Computed values

According to SCAN+rVV10, InGa2AlS6(001) (C2/c) (12.4 Å thick layer) has a valence band maximum below the vacuum level of 6.65 eV. At the HSE06 level, M-TbTaO4(010) (5.5 Å thick layer) shows a valence band maximum below the vacuum level of 8.05 eV. According to LDA, a two-dimensional crystal of Sb2Te5 (C2/m) (2L) has a valence band maximum below the vacuum level of 5.24 eV. According to BLYP, the (100) surface of Al3PAs2 (I-4m2) (7.9 Å film) has a valence band maximum below the vacuum level of 5.07 eV. At the rVV10 level, a two-dimensional crystal of CrAlSe3 (P2_1/m) (2L) shows a valence band maximum below the vacuum level of 5.71 eV. According to r2SCAN, scheelite-type LiBiF4(101) (9.6 Å thick layer) has a valence band maximum below the vacuum level of 7.11 eV. According to r2SCAN, Cs4RbCuSb2(10-10) (R-3m) (9.1 Å thick layer) has a valence band maximum below the vacuum level of 1.41 eV. According to SOGGA, the (001) surface of Sr2Sn (Pnma) (20.0 Å film) has a valence band maximum below the vacuum level of 2.51 eV. According to PBEsol, Tl4InI5(010) (Immm) (6.9 Å thick layer) has a valence band maximum below the vacuum level of 4.94 eV. At the PBEsol level, In4AlN3P2(11-20) (R3m) (7.3 Å thick layer) shows a valence band maximum below the vacuum level of 5.14 eV. According to HSEsol, a sheet of BiSb3S2Te4 (Pm) (1 layer) (remark: doubtful) has a valence band maximum below the vacuum level of 5.43 eV. At the HSE06 level, a thin (11-20)-oriented layer of HgBiAs (≈8-Å-thick layer) (remark: doubtful: this k-mesh is coarse for a metal) shows a valence band maximum below the vacuum level of 4.57 eV. At the LAK level, a sheet of NbCoTe2 (P3m1) (1 layer) (remark: doubtful) shows a valence band maximum below the vacuum level of 4.87 eV. According to HSE06, RbMoPO5Cl(100) (P4/nmm) (12.9 Å thick layer) has a valence band maximum below the vacuum level of 6.71 eV. According to HSEsol, In3P2As(100) (C2) (6.3 Å thick layer) has a valence band maximum below the vacuum level of 5.56 eV. At the r²SCAN+D3(BJ) level, a sheet of ZrS2I2 (C2/m) (4 layers) shows a valence band maximum below the vacuum level of 6.24 eV. According to HSE12s, a thin (100)-oriented layer of ordered Sc0.2In0.8N (around 7 Å thick, {310} surface in the parent cubic setting, substitutional Y on the outermost In sites) has a valence band maximum below the vacuum level of 3.86 eV. According to HISS, Sr2InNbO6(010) (P2_1/c) (11.5 Å thick layer) has a valence band maximum below the vacuum level of 7.31 eV. According to rev-vdW-DF2, Al2AsBi(110) (I-42d) (4.3 Å thick layer) has a valence band maximum below the vacuum level of 5.24 eV. At the HSE06 level, a (100) film of CuBiO3 (about 10 Å thick (on the ordered crystal's own axes), with As for the outermost Bi) shows a valence band maximum below the vacuum level of 6.75 eV. At the r2SCAN level, Cu2HfSe3(110) (C2/m) (11.2 Å thick layer) shows a valence band maximum below the vacuum level of 5.47 eV. At the HSEsol level, MgHg2Zn2Te5(100) (I-4m2) (8.9 Å thick layer) shows a valence band maximum below the vacuum level of 5.56 eV. At the optPBE-vdW level, In2AlNAs2(100) (I-4m2) (4.0 Å thick layer) shows a valence band maximum below the vacuum level of 4.86 eV. According to HSE06, NbN(110) (I4_1md) (6.1 Å thick layer) has a valence band maximum below the vacuum level of 3.04 eV. At the vdW-DF3-opt2 level, SrP2(001) (P2_1/c) (5.9 Å thick layer) shows a valence band maximum below the vacuum level of 3.89 eV. At the optPBE-vdW level, the (010) surface of TiSiO4 (P21/c) (8.8 Å film) shows a valence band maximum below the vacuum level of 7.95 eV. According to r2SCAN, Y3Sc2AlN6(010) (C2/m) (14.7 Å thick layer) has a valence band maximum below the vacuum level of 2.88 eV. According to optB88-vdW, a two-dimensional crystal of Hf3S2SeTe3 (R3) (2L) (remark: doubtful) has a valence band maximum below the vacuum level of 4.81 eV. According to HSE06, tetragonal CsSrCl3(100) (15.5 Å thick layer) has a valence band maximum below the vacuum level of 7.71 eV. At the r2SCAN level, a neutral vacant Br site (VBr) (next to 1 Ca and 2 Pb) in a sheet of CaPb2Br6 (periodic cell with 27 atoms) (remark: doubtful) shows a valence band maximum below the vacuum level of 5.11 eV. According to r²SCAN+rVV10, the (100) surface of ZrS2 (P21/m) (14.4 Å film) has a valence band maximum below the vacuum level of 6.29 eV. As measured, ZrS2 (P-3m1) has an ionisation energy of 6.9 eV (single crystal, (001) face, photoemission threshold). At the HSE06 level, the (100) surface of Mg3MnO4 (I4/mmm) (6.4 Å film) (remark: not the ground state) shows a valence band maximum below the vacuum level of 3.50 eV.